Computed values

| Compound | Space group | System | Theory | Remark | Result | experiment |
|---|---|---|---|---|---|---|
| C50H60N4S2 | P-1 | under 2 GPa pressure | r2SCAN+D3(BJ) | - | longest distance from N to its first shell of neighbours 1.157 Å | - |
| CoPtPd6Si8 | Pm | - | MACE-MPA-0 (machine-learned potential) | without LO-TO splitting | highest zone-center phonon 352 cm-1 | - |
| PuZn2 | Fd-3m | - | PBEsol | - | volume 18 Å³/atom | volume 19.47 Å³/atom (diffraction) |
| TaAu | Cmme | - | PBEsol | - | density of states within about 0.2 eV of the Fermi level 0.712 states/eV per atom; mean Fermi velocity 4.783 10⁵ m/s; shear modulus (Hill average) 28.53 GPa; Young's modulus (Hill average) 81.70 GPa; Poisson's ratio (Hill average) 0.432; longitudinal speed of sound in a polycrystal 3.610 km/s | - |
| InBPSb | P3m1 | - | rSCAN | - | theoretical band gap 0.4 eV | - |
| NaLaHf2O6 | R3 | - | PBEsol+U | - | electron effective mass 1.38 m_e | - |
| AgCdHgBSe4 | I-4 | +3% uniaxial deformation along [100], cell otherwise fixed | vdW-DF-cx | doubtful: the gap is so narrow that the bands may be crossed or inverted | theoretical smallest direct gap 0.026 eV | - |
| SrCoSb | P6_3/mmc | using the SrPdSb cell parameters | PBEsol+DMFT | - | largest lasting moment of a d shell in the paramagnet 1.821 μB; largest instantaneous moment of a d shell 1.904 μB | - |
| CaPbTl2Se2Br2 | R3m | shear strain of +3.6% between the [0001] and [11-20] directions | HSE06 | - | theoretical band gap 1.7 eV | - |
| infinite-layer nickelate GdNiO2 | - | - | MACE-MPA-0 (machine-learned potential) | - | shear modulus (Hill average) 81.20 GPa; Young's modulus (Hill average) 208.3 GPa; elastic constant C11 322.4 GPa; elastic constant C12 127.0 GPa; elastic constant C13 70.23 GPa; elastic constant C33 275.2 GPa | - |
| MoMnIr6 | P-6m2 | - | MACE-MPA-0 (machine-learned potential) | not the ground state | formation energy -0.2 eV/atom | - |
| Ti2Co3Ir | R-3m | - | r²SCAN | - | lattice constant a 4.690 Å; lattice constant c 12.14 Å; density 10.02 g/cm³; mean distance to the nearest neighbour 2.500 Å | - |
| ilmenite CdSnO3 | R-3 | +2.4% uniaxial strain along [1-100], other dimensions held | HSE06 | - | electron effective mass 0.21 m_e | - |
| CdSbO2F | P2_1/m | uniaxial [010] strain of -2% | r2SCAN+D3(BJ) | - | volume 15 Å³/atom | - |
| ordered Ba0.5Sr0.5O | P-6m2 | uniaxial [11-20] strain of -2% | rigid-ion Morse (force field) | - | energy relative to the unstrained cell 1.581 meV/atom; uniaxial stress, positive in tension -1.348 GPa | - |
| HfCo4Ge3 | I4/mmm | - | PET-OMat-S (machine-learned potential) | - | volume 13 Å³/atom | - |
| ordered As2Te1.5S1.5 | Cm | under biaxial strain of +2.4% in the (001) plane | r2SCAN+D3(BJ) | - | hole mass (harmonic mean over directions) 0.778 m_e; energy relative to the unstrained cell 5.716 meV/atom; mean in-plane stress, positive in tension 1.472 GPa | - |
| In3As2Sb | P31m | - | PBEsol | - | volume 30 Å³/atom | - |
| NbRhCu4 | F-43m | - | SevenNet-l3i5 (machine-learned potential) | - | bulk modulus 195 GPa | - |
| ordered AlTeBr0.25Cl0.25I0.5 | P1 | - | vdW-DF2 | - | formation energy -0.9 eV/atom | - |
| ZnGaAlS4 | I-4 | - | HSE06@PBE | - | theoretical smallest direct gap 4.014 eV | - |
| B27-TiB | - | - | AM05 | - | density of states within about 0.2 eV of the Fermi level 0.507 states/eV per atom | - |
| ScCo2Sn | Pm-3m | - | r²SCAN | - | density of states within about 0.4 eV of the Fermi level 0.468 states/eV per atom; spin polarisation near the Fermi level -5.05 %; largest spin moment on one atom 1.094 μB | ScCo2Sn (Fm-3m): ordered moment 0.55 μB (for Co, magnetization at 5 K) |
| ordered Hf0.25Ti0.75Se2 | C2/m | under 1 GPa pressure | PET-MAD-S 1.6 (machine-learned potential) | - | volume 22 Å³/atom | - |